DFT results

Q: What does r2SCAN give for In1 Y6 Zn1 (space group I4/mmm)?
A: The largest spin moment within a sphere is 0.39 μB.

Q: What does r2SCAN give for Co1 Mo1 Zn2 (space group P4mm)?
A: The largest spin moment within a sphere is 1.44 μB.

Task: estimate the r2SCAN result for Au5 Mn1 Zn1 (space group P4/mmm).
Answer: largest spin moment within a sphere 4.40 μB

Task: estimate the r2SCAN result for Co1 Pt1 Ti1 (space group Cmcm).
Answer: largest spin moment within a sphere 1.40 μB

Task: estimate the r2SCAN+U result for Al3 La4 Ni1 O12 (space group I4/mmm).
Answer: largest spin moment within a sphere 0.95 μB

Task: estimate the r2SCAN result for Al2 Fe1 Zr1 (space group P21/m).
Answer: largest spin moment within a sphere 2.26 μB

Q: What does r2SCAN+U give for Fe2 O7 Zn3 (space group Cmc21)?
A: The largest spin moment within a sphere is 3.34 μB and the best other order less best altermagnet is -17 meV per magnetic atom.

Q: What does r2SCAN give for Al6 Fe1 Ga2 (space group P-62m)?
A: The largest spin moment within a sphere is 0.93 μB.

Q: What does r2SCAN+U give for Bi3Mn2O7 (space group P21)?
A: The largest spin moment within a sphere is 4.07 μB, the mean spin splitting in the top 1 eV of filled states is 0.029 eV and the mean spin splitting in the bottom 1 eV of empty states is 0.016 eV.

Task: estimate the r2SCAN+rVV10 result for Ag1 Am1 Cl6 Cs2 (space group Fm-3m).
Answer: largest spin moment within a sphere 5.74 μB

Q: What does r2SCAN+U give for Ca2MnPaO6 (space group P21/c)?
A: The largest spin moment within a sphere is 3.34 μB and the best other order less best altermagnet is -1.4 meV per magnetic atom.

Task: estimate the r2SCAN+U result for Mn2 O5 Sr2 (space group Pbam).
Answer: largest spin moment within a sphere 3.19 μB and best other order less best altermagnet -115 meV per magnetic atom
In the lab, it shows an ordered moment of 3.44 μB (for Mn, at 20 K, by neutron diffraction, on a powder).

Task: estimate the r2SCAN result for Cr1 Rh2 Sb1 (space group I4/mmm).
Answer: largest spin moment within a sphere 3.36 μB

Q: What does r2SCAN give for Am (space group P63/mmc)?
A: The largest spin moment within a sphere is 7.02 μB, the mean spin splitting in the top 1 eV of filled states is 0.006 eV, the mean spin splitting in the bottom 1 eV of empty states is 0.064 eV, the largest spin polarisation of a current is 0.0 % and the best other order less best altermagnet is 19 meV per magnetic atom.

Task: estimate the r2SCAN result for Ca4CePu3N8 (space group R-3m).
Answer: largest spin moment within a sphere 3.67 μB

Task: estimate the r2SCAN+U result for LiCo(SO4)F (space group P-1).
Answer: largest spin moment within a sphere 2.62 μB